Cd2SSe (space group R3m, no. 160) (-1% biaxial strain in the (0001) plane) was studied in DFT-PBEsol, where its calculated electronic band gap equals 0.58 eV.
pyrochlore Hf2Dy2O7 (+1.5% uniaxial strain along [110], other dimensions held) was studied in DFT-PBEsol (remark: doubtful), where its E_strain equals -10.19 meV atom⁻¹.
Cu2YGe2 (space group I4/mmm, no. 139) was studied in PET-OMat-S (machine-learned potential), where its E_f equals -0.52 eV atom⁻¹.
PtNb3Si4 (space group Pm, no. 6) was studied in DFT-r2SCAN (remark: doubtful: it includes the strain energy of another functional's geometry), where its E_f equals -0.44 eV atom⁻¹.
Within GFN1-xTB (tight binding), Al2Ga2NP3 (space group R3m) (at 6 GPa) is found to have an atomic volume of 18.5 A^3/atom.
Within DFT-PBE, Al3GaInAs5 (space group R3m, no. 160) (-0.75% biaxial strain in the (0001) plane) is found to have a calculated minimum direct band gap of 0.362 eV.
TiNb3C2N2 (space group P-6m2) was studied in MACE-MPA-0 (machine-learned potential), where its Hill shear modulus equals 138.2 GPa, its Young's modulus (Voigt–Reuss–Hill average) equals 358.6 GPa, its stiffness matrix element C11 equals 518.4 GPa, its stiffness matrix element C12 equals 209.4 GPa, its stiffness matrix element C13 equals 198.4 GPa and its stiffness matrix element C33 equals 426.3 GPa.
Pt3CoFe4 (space group I4/mmm, no. 139) was studied in DFT-PBE, where its atomic volume equals 13.4 A^3/atom.
Within DFT (LDA), HgCdSe2 (space group P-4m2, no. 115) (on the lattice of ZnHgSe2) (remark: without LO-TO splitting) is found to have a highest-frequency Γ mode without LO–TO splitting of 232 cm-1.
SiPI (space group P3m1, no. 156) was studied in MACE-MPA-0 (machine-learned potential) (remark: doubtful: it includes the strain energy of another functional's geometry), where its E_f equals -0.02 eV atom⁻¹.
GeSi3O8 (space group C2/m, no. 12) was studied in DFT-PBEsol, where its shortest Ge nearest-neighbour distance equals 1.861 Å and its longest Ge bond length in the first coordination shell equals 1.898 Å.
Experimentally, Ti3C2Ge (P63/mmc) has a = 3.07, c = 17.76 Å and a density of 5.55 g/cm³ (theoretical density from lattice parameters). Within DFT-PBEsol, Ti3C2Ge (space group P63/mmc) is found to have a unit-cell parameter a of 3.063 Å, a lattice constant c of 17.72 Å, a theoretical density of 5.540 g/cm^3, a ⟨dNN⟩ of 2.200 Å, a shortest C nearest-neighbour distance of 2.073 Å and a longest C bond length in the first coordination shell of 2.176 Å.
Within DFT-PBEsol, Tl2SiF6 (space group Fm-3m) (-3% biaxial strain in the (111) plane) (remark: doubtful) is found to have a static k value of 11.9.
In experiments on unstrained MgO (rocksalt, Fm-3m), the band gap is 7.5 eV (approximate value). Within GW (G₀W₀@PBE), wurtzite MgO (space group P6_3mc, no. 186) (+2% biaxial strain in the (11-20) plane) is found to have a calculated minimum direct band gap of 5.601 eV.
Within HSE06@PBE, MgCd2BeSe4 (space group Pmm2, no. 25) is found to have a calculated minimum direct band gap of 2.368 eV.
Within CHGNet 0.3.0 (machine-learned potential), MoNb5N6 (space group P-6m2, no. 187) is found to have an atomic volume of 10.7 A^3/atom.
Within MEAM (force field), CoPd (space group R-3m) (-0.5% uniaxial strain along [0001]) is found to have an E_strain of 0.329 meV atom⁻¹ and a longitudinal stress in uniaxial tension (+) or compression (−) of -1.595 GPa.
Measurements on YTaO4 (P2/c) find a volume of 12.25 Å³/atom (diffraction). M'-YTaO4 (space group P2/c) was studied in PET-MAD-S 1.6+D3(BJ) (machine-learned potential), where its atomic volume equals 12.1 A^3/atom.
Within DFT-PBE, purple plague (Al2Au) (space group Fm-3m, no. 225) is found to have a bulk modulus of 107 GPa.
InGa2AlP4 (space group Amm2) (-2% biaxial strain in the (100) plane) was studied in DFT-PBEsol, where its atomic volume equals 20.9 A^3/atom.
Within rev-vdW-DF2, a sheet of SnMoS2Se2 is found to have an E_f of -0.32 eV atom⁻¹.
Within revTPSS, rock-salt BaO (space group Fm-3m) (at 1 GPa) is found to have a directionally averaged hole effective mass (harmonic mean) of 1.022 m0.
VNb5Ta2N8 (space group P3m1, no. 156) (at 6 GPa) was studied in DFT-r2SCAN, where its atomic volume equals 12.4 A^3/atom.
Cu3Ni2 (space group C2/m, no. 12) (-3% biaxial strain in the (001) plane) was studied in DFT-r2SCAN, where its longest Cu bond length in the first coordination shell equals 2.576 Å and its perpendicular strain ε⊥ along the (001) normal equals 3.501 %.
Within DFT (LDA), NbNiSi (space group F-43m) (at 3 GPa) (remark: without LO-TO splitting) is found to have a highest-frequency Γ mode without LO–TO splitting of 323 cm-1.
When LiBr (Fm-3m) is measured, the volume is 20.81 Å³/atom (diffraction). wurtzite LiBr (space group P6_3mc, no. 186) was studied in DFT-PBEsol, where its atomic volume equals 24.5 A^3/atom.
Within DFT-r2SCAN, NiPdGe2 (space group Pmc2_1, no. 26) (-3% biaxial strain in the (001) plane) is found to have an atomic volume of 14.4 A^3/atom.
Within DFT (LDA), Cu2SSe (space group P3m1, no. 156) (+2% biaxial strain in the (0001) plane, other dimensions held) is found to have an average DOS within approximately ±0.4 eV of the Fermi level of 0.339 states/eV per atom, an E_strain of 9.281 meV atom⁻¹ and an average in-plane stress (tensile positive) of 3.935 GPa.
Within PET-OMat-S (machine-learned potential), Al3TaHfC4 (space group P-6m2, no. 187) is found to have a Hill shear modulus of 141.2 GPa, a Young's modulus (Voigt–Reuss–Hill average) of 342.4 GPa, a stiffness matrix element C11 of 397.5 GPa, a stiffness matrix element C12 of 131.4 GPa, a stiffness matrix element C13 of 103.4 GPa and a stiffness matrix element C33 of 328.8 GPa.
In experiments on GaSb (F-43m), a = 6.1 Å (300 K) and the density is 5.619 g/cm³ (single crystal, 293 K). Within DFT (LDA), zinc-blende GaSb (space group F-43m, no. 216) is found to have a unit-cell parameter a of 6.056 Å, a theoretical density of 5.726 g/cm^3, a ⟨dNN⟩ of 2.622 Å, a shortest Ga nearest-neighbour distance of 2.622 Å and a longest Ga bond length in the first coordination shell of 2.622 Å.
V3Te2Se (space group P-6m2) was studied in DFT-PBEsol, where its average DOS within approximately ±0.2 eV of the Fermi level equals 0.899 states/eV per atom, its spin polarization around the Fermi energy equals 50.39 % and its largest local spin magnetic moment μ_spin equals 1.878 Bohr magnetons.
Within DFT-r2SCAN, Fe8Ta3Sc (space group P3m1, no. 156) (no spin) is found to have an average DOS within approximately ±0.4 eV of the Fermi level of 1.397 states/eV per atom.